cubic ZnTe | PBEsol | volume per atom: 27.9 Å³/atom [lab value: volume = 28.22 Å³/atom (diffraction)]
orthorhombic Y3CoO6 (space group No. 36) | PBE+U | volume per atom: 13.5 Å³/atom
trigonal GeSi7C7Sn (space group No. 156), ε_[0001] = +1%, uniaxial | GFN1-xTB (tight binding) | volume per atom: 12.7 Å³/atom
orthorhombic Fe2PtNi5 (space group No. 47) | PBE | volume per atom: 11.8 Å³/atom
rhombohedral Fe2Pt3 (space group No. 166), (0001)-plane biaxial strain: -0.5% | EAM (force field) | volume per atom: 13.5 Å³/atom
Cu2Te (space group Fm-3m), at 3 GPa | PBE | volume per atom: 18.9 Å³/atom
rhombohedral InGa2Al2N5 (space group No. 160) | PET-MAD-S 1.6 (machine-learned potential) | volume per atom: 11.8 Å³/atom
face-centered cubic W | LDA | volume per atom: 15.8 Å³/atom [lab value: W (Im-3m): volume = 15.85 Å³/atom (diffraction)]
tetragonal Sn2GeSiO8 (space group No. 115) | PBEsol | volume per atom: 23.5 Å³/atom
monoclinic Ti3CN2 (space group No. 11), (001)-plane biaxial strain: -1% | GFN1-xTB (tight binding) | volume per atom: 9.3 Å³/atom
cubic K2InBO4 (space group No. 216) | MS2 | volume per atom: 16.0 Å³/atom
hexagonal SiP2O7 (space group No. 176), initial structure: P63 | PBEsol | volume per atom: 11.7 Å³/atom [lab value: SiP2O7 (P21/c): volume = 10.88 Å³/atom (diffraction)]
rhombohedral ordered RuGe0.25Si0.75 (space group No. 146), ε_[0001] = -1.5%, uniaxial | PBE | volume per atom: 13.5 Å³/atom
tetragonal InAlO3 (space group No. 140) | PBE | volume per atom: 10.3 Å³/atom
ZrSi5C5Sn (space group P3) | PET-OMat-S (machine-learned potential) | volume per atom: 12.7 Å³/atom
monoclinic TaNbN (space group No. 8), (001)-plane biaxial strain: -0.8% | MACE-MPA-0 (machine-learned potential) | volume per atom: 13.6 Å³/atom